We ran WC+SOC on hcp Ta in P6_3/mmc and found that its theoretical band-gap energy is 0.00 eV. In experiments on Ta (Im-3m), the band gap is 0 eV (a metal, no gap). When SnNa2SeTe in P2_1/m is calculated with HSE06 hybrid DFT, the theoretical minimum vertical band gap is 1.577 eV and the median optical transition energy is 3.757 eV. We ran PET-OMat-S (machine-learned potential) on Al3Cu8CoTi4 in P4/mmm ((001) in-plane biaxial strain of +0.8%) and found that its volume is 13.6 Å^3/atom. We ran TPSS on YNbO4 in P-4m2 and found that its volume is 11.7 Å^3/atom. In experiments on YNbO4 (C2/c), the volume is 12.22 Å³/atom (diffraction). We ran r2SCAN meta-GGA on ScIr2Al in Fm-3m and found that its volume is 15.0 Å^3/atom. When LiZnCdGaSe4 in I-4 (+1.5% biaxial strain in the (110) plane) is calculated with GGA-PBEsol, the volume is 24.5 Å^3/atom. When ZrTiPt2Pd4 in P4/mmm is calculated with r2SCAN meta-GGA, the volume is 15.5 Å^3/atom. When Al3Pd7 in C2/m is calculated with HSE06 hybrid DFT, the volume is 14.4 Å^3/atom.